First-principles data

We ran r2SCAN+rVV10 on Hf2ZrTi3N6 in C2/m and found that its cell volume per atom is 11 Å³ per atom.
When Y3ScO6 in R-3 (uniaxial strain ε = -2% along [11-20]) is calculated with DFT-PBEsol, the cell volume per atom is 14 Å³ per atom.
We ran DFT (LDA) on Zn2Cd2SeS3 in P1 and found that its cell volume per atom is 21 Å³ per atom.
We ran MACE-MPA-0 (machine-learned potential) on CdSnSiO5 in C2/c (8 GPa) and found that its cell volume per atom is 12 Å³ per atom.
When YScIn2N4 in C2/m (-1.2% biaxial strain in the (001) plane) is calculated with DFT-PBEsol, the cell volume per atom is 12 Å³ per atom.
We ran PET-OMat-S (machine-learned potential) on Ge4C in R3m and found that its cell volume per atom is 19 Å³ per atom.
When unstrained Ba (Im-3m) is measured, the volume is 62.50 Å³/atom (5 K, diffraction). When bcc Ba (ε_biax = +3% in the (001) plane) is calculated with PET-OMat-S (machine-learned potential), the cell volume per atom is 65 Å³ per atom.
We ran MACE-MPA-0+D3(BJ) (machine-learned potential) on Mg2Zn3S4Se in I-4m2 and found that its cell volume per atom is 21 Å³ per atom.
We ran DFT-HSE06 on Cu8Ag in I4/mmm and found that its cell volume per atom is 13 Å³ per atom.
When MgWPt2 in P4/mmm is calculated with r2SCAN+D3(BJ)-ATM, the cell volume per atom is 15 Å³ per atom.
When Cu2ZnGeSeS3 in Cm is calculated with SevenNet-l3i5 (machine-learned potential), the cell volume per atom is 20 Å³ per atom.
When YRuGa in P-6m2 is calculated with vdW-DF2, the cell volume per atom is 21 Å³ per atom.